First-principles data

Ta8Si (space group I4/mmm) by mBEEF => electronic DOS in a window of about ±0.2 eV centered on the Fermi energy 0.867 states/eV per atom
orthorhombic WNb2Cr2N5 (space group Imm2, no. 44) by optB88-vdW => electronic DOS in a window of about ±0.2 eV centered on the Fermi energy 0.393 states/eV per atom, DOS spin polarization near EF -0.36 %, largest local magnetic moment (spin contribution) 2.331 μB
cubic Ti6CoBi (space group Pm-3, no. 200), 6 GPa by r²SCAN (remark: doubtful: the average over energy may be far from the value at the Fermi level itself, and can even change the other way) => electronic DOS in a window of about ±0.2 eV centered on the Fermi energy 0.982 states/eV per atom
orthorhombic NiPtCuAl3 (space group Pmm2, no. 25), 5 GPa by GGA-PBEsol => electronic DOS in a window of about ±0.2 eV centered on the Fermi energy 0.419 states/eV per atom
tetragonal Hf2Ti2IrCu (space group P4/mmm, no. 123), under biaxial strain of -2.4% in the (001) plane by HSE => electronic DOS in a window of about ±0.2 eV centered on the Fermi energy 0.367 states/eV per atom
tetragonal Pd2NiSn (space group P4/nmm, no. 129) by r²SCAN => electronic DOS in a window of about ±0.2 eV centered on the Fermi energy 0.406 states/eV per atom, G_Hill 45.41 GPa, isotropic Young's modulus in the Voigt–Reuss–Hill (VRH) scheme 125.2 GPa, C11 220.4 GPa, C12 137.6 GPa, C13 159.3 GPa
Nb3Au2 (space group I4/mmm) by GGA-PBEsol => electronic DOS in a window of about ±0.2 eV centered on the Fermi energy 0.670 states/eV per atom
TaPt2Se3Te3 (space group P3m1), on the lattice of VPt2Se3Te3 by r2SCAN+D3(BJ) => electronic DOS in a window of about ±0.2 eV centered on the Fermi energy 0.400 states/eV per atom
Heusler Co2MnGa, under biaxial strain of +1.2% in the (001) plane by r²SCAN => electronic DOS in a window of about ±0.2 eV centered on the Fermi energy 0.600 states/eV per atom, Fermi velocity averaged over the Fermi surface 2.296 10⁵ m/s, DOS spin polarization near EF 25.65 %, largest local magnetic moment (spin contribution) 2.858 μB; vs experiment: unstrained Co2MnGa (L21, Fm-3m): ordered moment 3 μB (for Mn)
RuPdSi (space group P4/nmm) by MS-PBEl (remark: doubtful: it relaxed to a cell whose proportions differ from the given one's by over 8%) => electronic DOS in a window of about ±0.2 eV centered on the Fermi energy 1.025 states/eV per atom
hexagonal Mn (space group P6_3/mmc, no. 194), 10 GPa by DFT-LDA => electronic DOS in a window of about ±0.2 eV centered on the Fermi energy 1.308 states/eV per atom
LiSmS2 (space group R-3m) by GGA-PBEsol => electronic DOS in a window of about ±0.2 eV centered on the Fermi energy 2.211 states/eV per atom, Fermi velocity averaged over the Fermi surface 0.550 10⁵ m/s, DOS spin polarization near EF 100 %, G_Hill 24.56 GPa, isotropic Young's modulus in the Voigt–Reuss–Hill (VRH) scheme 62.56 GPa, C11 93.43 GPa
tetragonal Co4CuAl3 (space group P4mm, no. 99) by AM05 => electronic DOS in a window of about ±0.2 eV centered on the Fermi energy 0.845 states/eV per atom, DOS spin polarization near EF -52.95 %, largest local magnetic moment (spin contribution) 1.797 μB
monoclinic VSn2S4Se2 (space group C2/m, no. 12), lattice parameters set to TaSn2S4Se2 values by r2SCAN+rVV10 => electronic DOS in a window of about ±0.2 eV centered on the Fermi energy 0.442 states/eV per atom, DOS spin polarization near EF 64.02 %, largest local magnetic moment (spin contribution) 1.490 μB
hexagonal Mn3Co (space group P6_3/mmc, no. 194) by DFT-LDA => electronic DOS in a window of about ±0.2 eV centered on the Fermi energy 1.125 states/eV per atom
orthorhombic CoFe (space group Cmme, no. 67), under +2.25% shear between [010] and [100] by GGA-PBEsol => electronic DOS in a window of about ±0.2 eV centered on the Fermi energy 1.135 states/eV per atom, Fermi velocity averaged over the Fermi surface 2.709 10⁵ m/s, DOS spin polarization near EF -58.25 %, largest local magnetic moment (spin contribution) 2.413 μB, ΔE vs. the undeformed cell 2.448 meV per atom, tangential stress 3.145 GPa; vs experiment: unstrained CoFe (Pm-3m): ordered moment 2.9 μB (for Fe)
tetragonal Ti4TaC5 (space group I4/m, no. 87), lattice parameters set to Zr4TaC5 values by r²SCAN => electronic DOS in a window of about ±0.2 eV centered on the Fermi energy 0.245 states/eV per atom, G_Hill 111.2 GPa, isotropic Young's modulus in the Voigt–Reuss–Hill (VRH) scheme 249.4 GPa, C11 229.2 GPa, C12 29.14 GPa, C13 67.97 GPa
tetragonal Ti5ZnTl2 (space group I4/mmm, no. 139) by r²SCAN => electronic DOS in a window of about ±0.2 eV centered on the Fermi energy 1.002 states/eV per atom
tetragonal ZnSc2CSn (space group P4/mmm, no. 123) by WC => electronic DOS in a window of about ±0.2 eV centered on the Fermi energy 0.201 states/eV per atom
tetragonal TaPt6Sn (space group P4/mmm, no. 123), under biaxial strain of -4.5% in the (001) plane by OFR2 => electronic DOS in a window of about ±0.2 eV centered on the Fermi energy 0.627 states/eV per atom, ΔE vs. the undeformed cell 80.30 meV per atom, average in-plane stress (tensile positive) -19.43 GPa
tetragonal LaCdGa2Al4 (space group P4/mmm, no. 123) by HSE12s => electronic DOS in a window of about ±0.2 eV centered on the Fermi energy 0.274 states/eV per atom
tetragonal Ru3Pt2NiAl2 (space group P4/mmm, no. 123), under +3.6% shear between [001] and [110] by DFT-LDA => electronic DOS in a window of about ±0.2 eV centered on the Fermi energy 0.956 states/eV per atom
tetragonal Mg2Sc2Ti (space group I4/mmm, no. 139), under +0.75% shear between [001] and [110] by MVS => electronic DOS in a window of about ±0.2 eV centered on the Fermi energy 0.599 states/eV per atom
cubic Na2LiNiH6 (space group Fm-3m, no. 225), 3 GPa by r2SCAN+rVV10 => electronic DOS in a window of about ±0.2 eV centered on the Fermi energy 0.245 states/eV per atom
tetragonal YSc2Pd3 (space group P4/mmm, no. 123), under biaxial strain of -1.6% in the (001) plane by r²SCAN => electronic DOS in a window of about ±0.2 eV centered on the Fermi energy 0.603 states/eV per atom, average in-plane stress (tensile positive) -3.152 GPa
monoclinic NaOsOBr4 (space group C2/m, no. 12) by r2SCAN+D3(BJ) (remark: doubtful: the average over energy may be far from the value at the Fermi level itself, and can even change the other way) => electronic DOS in a window of about ±0.2 eV centered on the Fermi energy 0.833 states/eV per atom
orthorhombic WTi2Al3 (space group Amm2, no. 38), lattice parameters set to WTi2Si3 values by GGA-PBEsol => electronic DOS in a window of about ±0.2 eV centered on the Fermi energy 0.846 states/eV per atom
Ta4Ru5 (space group I4/mmm) by r²SCAN => electronic DOS in a window of about ±0.2 eV centered on the Fermi energy 0.799 states/eV per atom
Ti4Mg3 (space group I4/mmm) by GAM => electronic DOS in a window of about ±0.2 eV centered on the Fermi energy 0.614 states/eV per atom
tetragonal TaNi4Al5 (space group P4/mmm, no. 123), under biaxial strain of +1% in the (001) plane by HSE => electronic DOS in a window of about ±0.2 eV centered on the Fermi energy 0.233 states/eV per atom
WAg7 (space group I4/mmm) by v2-sregTM => electronic DOS in a window of about ±0.2 eV centered on the Fermi energy 0.591 states/eV per atom
tetragonal NaMnAs (space group P4/nmm, no. 129) by rev-vdW-DF2+SOC (remark: not the ground state) => electronic DOS in a window of about ±0.2 eV centered on the Fermi energy 0.619 states/eV per atom, largest local magnetic moment (spin contribution) 1.745 μB, maximum absolute site-resolved orbital moment m_orb 0.030 μB; vs experiment: ordered moment 4.01 μB (for Mn, at 14 K, by neutron diffraction)